Calculations on Ni2PtGa [P4/mmm] with DFT-r2SCAN yield a calculated band gap of 0.00 eV.

Calculations on strontium oxychloride (Sr4OCl6) [P6_3mc, no. 186] with DFT-HSE06 yield a calculated band gap of 6.10 eV.

Calculations on BaAgP [P6_3/mmc, no. 194] with r2SCAN+rVV10 yield a calculated band gap of 0.39 eV.

Calculations on potassium hexaiodotellurate (K2TeI6) [P2_1/c, no. 14] with r2SCAN+rVV10 yield a calculated band gap of 1.81 eV. Experiment gives K2TeI6 (P21/c) an optical gap of 1.38 eV (optical).

With DFT-HSE06, we obtain for Al2SiSe [I-42d, no. 122] a calculated band gap of 1.76 eV.

Calculations on PbZrO4 [P2/c, no. 13] with an optimally tuned hybrid with spin-orbit coupling yield a calculated band gap of 3.58 eV.

With DFT-HSE06, we obtain for Ag3PSe4 [Pmn21] a calculated band gap of 1.42 eV.

With DFT-HSE06, we obtain for yttrium nitride (YN) [P6_3/mmc, no. 194] a calculated band gap of 1.68 eV. In experiments on YN (Fm-3m), the band gap is 1.5 eV.